Calculated properties

formula  symmetry  case  theory  volume [A^3/atom]  observed
Hg4CdTe5  I-4m2  -  DFT-LDA  33.5  -
HgZn2Te3  P3m1, #156  -  DFT-LDA  29.5  -
LaY2TiO  P4/mmm, #123  -  DFT (PBEsol)  22.0  -
Cu2Ga2SeTe3  C2, #5  -  HSE06 hybrid DFT  26.2  -
CoNi2  I4/mmm  -1% biaxial strain in the (001) plane  DFT (PBEsol)  10.3  -
Sr2MgP2  Cmc21, #36  -  r2SCAN meta-GGA  27.0  -
Cd2SO  Cm, #8  -  DFT-LDA  18.6  -
Cd6HgS6Se  R3m, #160  -  HSE06 hybrid DFT  26.0  -
Li2MoOF5  Cm, #8  -  HSE06 hybrid DFT  10.8  -
TaMoZn4  F-43m, #216  -  rMS-RPBEl  14.1  -
La2ZnHfO6  R-3, #148  -  HSE06 hybrid DFT  13.1  -
ZnSe  I4/m, #87  -  MACE-MPA-0 (machine-learned potential)  28.2  ZnSe (F-43m): volume 22.76 Å³/atom (diffraction)
Cd2SnSe3S  Cm, #8  -  r2SCAN meta-GGA  29.2  -
Si3Ge2Sn  I-4m2  -2.4% uniaxial strain along [001]  r2SCAN meta-GGA  22.8  -
C2BrNO  P-1, #2  -  r²SCAN+D3(BJ)  18.9  -
ZrZnSn2  P4/mmm, #123  -  r²SCAN+SOC  21.1  -
MoSi5C6  P3m1  -  AM05  10.7  -
MgZn4Se3Te2  R3m  -1% biaxial strain in the (0001) plane  PET-OMat-S (machine-learned potential)  26.4  -
AlBr2I  P-1, #2  2 GPa  r²SCAN+D3(BJ)  31.1  -
monoclinic Ga2S3  -  2 GPa  PET-MAD-S 1.6 (machine-learned potential)  20.9  Ga2S3 (Cc) at ambient pressure: volume 21.34 Å³/atom (294 K, diffraction)
antiperovskite Co3MgC  -  -  rVV10  10.9  -
TiNbCuAl3  R3m, #160  -  DFT (PBEsol)  14.9  -
AuGaTe2  I-42d, #122  under uniaxial strain of +1.2% in the [110] direction  MACE-MPA-0 (machine-learned potential)  31.3  -
TiPt2  Immm  -  r2SCAN meta-GGA  15.2  -